[DFT-LDA] CeMg2Si2-type BaPd2As2, K at the Ba position, with 25% potassium: density of states N(E) averaged over approximately EF ± 0.4 eV = 0.569 states/eV per atom
[r²SCAN] Cu2NiSn(010) surface [No. 11], 6.4 Å slab (remark: doubtful: it includes the strain energy of another functional's geometry): surface energy = 1.13 J m-2
[HSE06@PBE] 2H-WS2 [No. 194], freestanding sheet, 1-layer-thick film: VBM depth below vacuum = 5.88 eV [measured: WS2 (R3m): ionisation energy 5.74 eV (film, 1 layer)]
[GGA-PBE] NaNbO3 [No. 161]: theoretical largest spacing between adjacent energy levels near the Fermi level = 2.883 eV, theoretical energy separation between the highest filled and lowest empty states = 2.883 eV [measured: NaNbO3 (Pbcm): band gap 3.78 eV (295 K, spectroscopic ellipsometry)]
[GGA-PBEsol] Zr2GeSiO8 [No. 82]: E_f = -2.90 eV per atom
[HSE] Sb4Se3Te3 [P-1], S substituting for Se (6-fold site), 1 in 9 (remark: doubtful: the step to a band edge, which was taken from another method's bands, may not hold here): theoretical energy separation between the highest filled and lowest empty states = 0.000 eV
[MACE-MPA-0 (machine-learned potential)] Rh(001) surface, 11.5 Å slab: surface energy = 2.38 J m-2
[DFT-LDA] La3Si3Sb [No. 187]: lattice constant a = 4.622 Å, unit cell dimension c = 9.901 Å
[GGA-PBE] GeP, Te at the P position (site 1 of 3) in a sheet, substitution level 1/18: theoretical largest spacing between adjacent energy levels near the Fermi level = 1.527 eV, theoretical energy separation between the highest filled and lowest empty states = 0.000 eV
[SevenNet-0+D3(BJ) (machine-learned potential)] InGaZnO4 [No. 160], N at the O position (next to 1 Ga and 3 In), substitution level 1/16: substitution energy = 4.26 eV
[PET-MAD-S 1.6+D3(BJ) (machine-learned potential)] In5As4Sb [No. 119] (remark: without LO-TO splitting): highest-frequency Γ mode without LO–TO splitting = 226 cm-1
[GGA-PBEsol] Mo2Re(100) surface [No. 69], 6.2 Å slab: work function φ = 4.12 eV